Formula  Space group  Case  Method  Remark  Mean atomic volume [A^3/atom]  measured
TiW2Pt2Al3  P4mm  -  PBEsol  -  15.0  -
cubic magnesium peroxide  -  ε_biax = -3% in the (001) plane  SevenNet-0 (machine-learned potential)  -  9.5  -
Ga2O3  P63/mmc  -  PBEsol  -  10.3  Ga2O3 (C2/m): volume 10.44 Å³/atom (273 K, diffraction)
LaPdPb₂Si  I4mm, No. 107  -  LDA  -  23.3  -
NbCo2Ga  I4/mmm  -  MACE-MPA-0 (machine-learned potential)  -  13.1  NbCo2Ga (Fm-3m): volume 13.17 Å³/atom (diffraction)
wurtzite MnO  P63mc  -  r²SCAN  not the ground state  13.5  volume 13.26 Å³/atom (diffraction)
stannite copper cadmium tin selenide  I4̄2m, No. 121  under uniaxial strain of +3% in the [001] direction  r²SCAN+D3(BJ)+SOC  -  24.3  unstrained Cu2CdSnSe4 (I-42m): volume 24.26 Å³/atom (diffraction)
HgZn₃Se₂Te₂  R3m, No. 160  -  SCAN+rVV10  -  26.5  -